crystal & symmetry & system & method & remark & result & experimental value \\
\hline
CuInSn2O6 & R3 & +2% uniaxial strain along [11-20] & GGA-PBEsol & - & calculated band gap 0.0 eV & - \\
Cu$_{2}$Co$_{7}$Ni & P3m1, no. 156 & under 20 GPa & PBEsol+DMFT & - & largest lasting moment of a d shell in the paramagnet 0.625 μB; largest instantaneous moment of a d shell 1.557 μB; mass enhancement of the quasiparticles 1.887 & - \\
H4Hg2N2BrCl & Pmm2 & -1.2% biaxial strain in the (001) plane & r²SCAN & - & mean electron effective mass 0.50 m_e & - \\
CsPbInCl$_{6}$ & P312, no. 149 & +1.5% (0001) biaxial strain, out-of-plane dimension fixed & GGA-PBEsol & - & energy relative to the unstrained cell 1.842 meV/atom; mean in-plane stress, positive in tension 0.588 GPa & - \\
YPt$_{2}$NiGa$_{4}$ & R-3m, no. 166 & - & HSE03 & - & density of states within about 0.2 eV of the Fermi level 0.337 states/eV per atom & - \\
TaCoPt2Al4 & P4/mmm & on the lattice of TaCoNi2Al4 & LDA & - & density of states within about 0.2 eV of the Fermi level 0.488 states/eV per atom; largest spin moment on one atom 0.000 μB & - \\
ε-Ag$_{3}$Sn & Pmmn, no. 59 & - & HSE & - & density of states within about 0.2 eV of the Fermi level 0.224 states/eV per atom & - \\
Mg$_{2}$AgO$_{6}$I & R3, no. 146 & R3 ordering, 88% unlike pairs & SevenNet-0 (machine-learned potential) & - & volume 12 Å³/atom & - \\
L12 Pd$_{3}$Sn & - & +3% (111) biaxial strain, out-of-plane dimension fixed & PET-OMAD-S (machine-learned potential) & - & energy relative to the unstrained cell 29.55 meV/atom; mean in-plane stress, positive in tension 9.201 GPa & - \\
C$_{3}$H$_{9}$In & P4$_{2}$/n, no. 86 & under 3 GPa & HSE06+D3(BJ) & - & volume 8 Å³/atom & C3H9In (P42/n) at ambient pressure: volume 10.27 Å³/atom (100 K, diffraction) \\
NaFeAs$_{2}$O$_{6}$ & R3, no. 146 & - & v2-sregTM & not the ground state & largest spin moment on one atom 3.990 μB & - \\
Hf$_{2}$TiWC$_{4}$ & C2/m, no. 12 & - & SevenNet-0 (machine-learned potential) & - & lowest optical phonon at the zone centre (negative if imaginary) 89.65 cm⁻¹ & - \\
GeCSn$_{6}$ & Cmm2, no. 35 & - & r²SCAN & - & volume 30 Å³/atom & - \\
ZrRhPdPt & Pmmm, no. 47 & - & OFR2 & - & volume 16 Å³/atom & - \\
PtSeO$_{4}$ & Cmcm, no. 63 & under 7.5 GPa & HSE & - & change in volume -6.681 % & - \\
ordered AgCuAl$_{0.5}$In$_{0.5}$GaSe$_2$Te$_2$ & C2, #5 & - & GGA-PBEsol & - & volume 26 Å³/atom & - \\
Cu$_{2}$HfP$_{2}$ & P-3m1, no. 164 & -1.5% (0001) biaxial strain, out-of-plane dimension fixed & TM & - & density of states within about 0.2 eV of the Fermi level 0.128 states/eV per atom; energy relative to the unstrained cell 9.100 meV/atom; mean in-plane stress, positive in tension -5.957 GPa & - \\
InAl$_{5}$P$_{3}$Sb$_{3}$ & P3m1, no. 156 & - & r²SCAN & - & formation energy -0.4 eV/atom & - \\
1T-niobium disulfide & - & under 1.5 GPa & HSE06+D3(BJ) & - & calculated band gap 0.0 eV & NbS2 (P63/mmc) at ambient pressure: band gap 0 eV (a metal, no gap) \\
Ru2RhAgAl6 & No. 38 & - & HISS & - & calculated band gap 0.0 eV & - \\
Nb$_{2}$GaSn$_{3}$ & Fdd2, no. 43 & - & PET-MAD-S 1.6 (machine-learned potential) & - & formation energy -0.1 eV/atom & - \\
VRuCoSi3 & Pmm2 & - & GGA-PBEsol & - & density of states within about 0.2 eV of the Fermi level 0.538 states/eV per atom & - \\
CaAg2SnSe4 & I-42m & on the lattice of CaAg2SnS4 & EV93 & - & hole mass (harmonic mean over directions) 0.507 m_e & - \\
Ge$_{2}$Zn$_{2}$SeTe$_{3}$ & P3m1, no. 156 & - & HSE & - & calculated band gap 0.5 eV & - \\